DFT results

optB86b-vdW run on AlB2-type ZrB2 (space group P6/mmm) finished: bulk modulus B = 242 GPa; vs lab value: bulk modulus = 215 GPa (AlB2 type)
LAK run on α-copper indium diselenide finished: bulk modulus B = 56 GPa; vs lab value: bulk modulus = 75 GPa
vdW-DF-cx run on hP12-tungsten diboride (space group No. 194) finished: bulk modulus B = 330 GPa; vs lab value: bulk modulus = 349 GPa (powder, ultrasonic)
PBEsol run on CsMnBr3 (space group P63/mmc) finished: bulk modulus B = 15 GPa
PBE run on bcc tantalum finished: bulk modulus B = 196 GPa; vs lab value: bulk modulus = 193 GPa
PBE+D3 run on FeCr2O4 (space group Fd-3m) (remark: D3 may have made this false) finished: bulk modulus B = 186 GPa; vs lab value: bulk modulus = 184.8 GPa (normal spinel, literature compression study)
optB88-vdW run on manganese orthosilicate olivine finished: bulk modulus B = 122 GPa; vs lab value: bulk modulus = 128.8 GPa (olivine, single crystal, 298 K, adiabatic, Hill average of single-crystal constants, resonance)
LAK run on yttrium gallium garnet (Y3Ga5O12) finished: bulk modulus B = 170 GPa; vs lab value: bulk modulus = 175 GPa (garnet, single crystal, from measured elastic constants, Brillouin scattering)
r2SCANh run on YbTe (space group Fm-3m) finished: bulk modulus B = 41 GPa; vs lab value: bulk modulus = 46 GPa (298 K)
RPBE run on CaB6 (calcium hexaboride) (space group No. 221) finished: bulk modulus B = 143 GPa; vs lab value: bulk modulus = 170 GPa (powder, synchrotron XRD in a diamond anvil cell at room temperature)
r2SCAN+rVV10 run on NaNO2 (sodium nitrite) (space group No. 44) finished: bulk modulus B = 34 GPa; vs lab value: bulk modulus = 21.9 GPa (single crystal, X-ray diffraction in a diamond anvil cell)
MS2 run on hcp terbium (space group No. 194) finished: bulk modulus B = 41 GPa; vs lab value: bulk modulus = 38.7 GPa (α, 298 K)